Q: What does a Pourbaix diagram (r²SCAN+rVV10, with tabulated energies of ions and oxides) give for TlGaSe2 (I4/mcm, no. 140)?
A: The maximum percentage of non-O, non-H atoms lost to dissolution or gas evolution at pH 1 from −0.7 to 0.7 V is 100 %, the V(O-containing solid products)/V(parent) at maximum ΔG_pbx over −0.7 to 0.7 V, pH 1 is 0.0 and the max. ΔG_pbx (pH 1, −0.7 to 0.7 V) is 0.77 eV/atom.

Task: estimate the a Pourbaix diagram (r²SCAN, with tabulated energies of ions and oxides) result for HgGa2O2Se2 (P21, no. 4).
Answer: maximum percentage of non-O, non-H atoms lost to dissolution or gas evolution at pH 1 from −0.7 to 0.7 V 80 %, V(O-containing solid products)/V(parent) at maximum ΔG_pbx over −0.7 to 0.7 V, pH 1 0.0 and max. ΔG_pbx (pH 1, −0.7 to 0.7 V) 0.39 eV/atom

Task: estimate the a Pourbaix diagram (r²SCAN+rVV10, with tabulated energies of ions and oxides) result for YbIn2Se4 (Cccm).
Answer: maximum percentage of non-O, non-H atoms lost to dissolution or gas evolution at pH 1 from −0.7 to 0.7 V 100 %, V(O-containing solid products)/V(parent) at maximum ΔG_pbx over −0.7 to 0.7 V, pH 1 0.0 and max. ΔG_pbx (pH 1, −0.7 to 0.7 V) 1.23 eV/atom

Task: estimate the a Pourbaix diagram (r²SCAN+rVV10, with tabulated energies of ions and oxides) result for Hg3Ga4Se9 (C2).
Answer: maximum percentage of non-O, non-H atoms lost to dissolution or gas evolution at pH 1 from −0.7 to 0.7 V 81 %, V(O-containing solid products)/V(parent) at maximum ΔG_pbx over −0.7 to 0.7 V, pH 1 0.0 and max. ΔG_pbx (pH 1, −0.7 to 0.7 V) 0.59 eV/atom